First-principles data

## BiSbSTeSe in Cm, +2% biaxial strain in the (100) plane
rVV10 results
lowest zone-center optical phonon frequency (negative if imaginary): -39.58 cm⁻¹

## Ca4LaB3O10 in Cm, under an applied pressure of 5 GPa
PBEsol results
lowest zone-center optical phonon frequency (negative if imaginary): 16.13 cm⁻¹
direction-averaged optical dielectric constant: 3.333
static refractive index n(0) averaged over directions: 1.826

## Pt2CuAl4 in P4/mmm
HSE06 results
remark: doubtful: it includes the strain energy of another functional's geometry
formation energy per atom: -0.88 eV per atom

## Sc3Cu2Zn in P4/mmm, +0.5% uniaxial strain along [110]
HSE06 results
lowest zone-center optical phonon frequency (negative if imaginary): 103.2 cm⁻¹

## ZrNiCuAl in P-3m1
PBEsol results
mean density of states in a window of roughly ±0.2 eV centred on EF: 0.527 states/eV per atom
isotropic shear modulus μ (Hill approximation): 72.24 GPa
Young's modulus (Voigt–Reuss–Hill average): 186.7 GPa
energy relative to the F-43m phase: -4.41 meV per atom
ν_VRH: 0.292
polycrystalline longitudinal sound velocity: 6.012 km/s

## PbWO3 in Pm-3m
MS0 results
volume: 12.9 A^3/atom

## EuSi2 in I4/mmm
r2SCAN results
volume: 24.7 A^3/atom
lab value: EuSi2 (P6/mmm): volume = 21.24 Å³/atom (diffraction)

## Ta2Nb2Mo3Pt in Pmmm
LDA results
remark: doubtful: it includes the strain energy of another functional's geometry
formation energy per atom: -0.24 eV per atom

## YNiAuZn in R3m
PBEsol results
volume: 17.8 A^3/atom

## CdZn2SeTe2 in Imm2
Stillinger-Weber (force field) results
highest phonon frequency at q = 0 for the cell used in the calculation: 300.8 cm⁻¹

## IrPd in P-6m2
PET-OMat-S (machine-learned potential) results
formation energy per atom: 0.15 eV per atom

## Sc2N in P63mc
LDA results
mean density of states in a window of roughly ±0.2 eV centred on EF: 0.858 states/eV per atom
isotropic shear modulus μ (Hill approximation): 57.07 GPa
Young's modulus (Voigt–Reuss–Hill average): 146.2 GPa
C11: 250.5 GPa
C12: 75.11 GPa
C13: 40.19 GPa

## Sr3Bi2Se6 in R-3m, -0.5% axial strain in the [1-100] direction
r²SCAN+D3(BJ) results
cell length c: 61.53 Å
crystal density: 5.874 g cm⁻³
average nearest-neighbor distance ⟨dNN⟩: 3.003 Å
shortest bond length from Sr to its first coordination sphere: 3.074 Å
maximum first-shell Sr–neighbour separation r_max: 3.086 Å
strain averaged over the two transverse directions: 0.158 %

## ZnZrO3 in R-3, on the lattice of ZnTiO3
LDA+U results
calculated band-gap energy: 3.78 eV

## NbPt3 in Pm-3m
MACE-MPA-0 (machine-learned potential) results
remark: without LO-TO splitting
highest Γ-point phonon frequency: 146 cm⁻¹

## Sn4Si3C in P3m1, (0001) biaxial strain, ε∥ = +2.25%, ε⊥ = 0
MACE-MPA-0 (machine-learned potential) results
remark: without LO-TO splitting
highest Γ-point phonon frequency: 432 cm⁻¹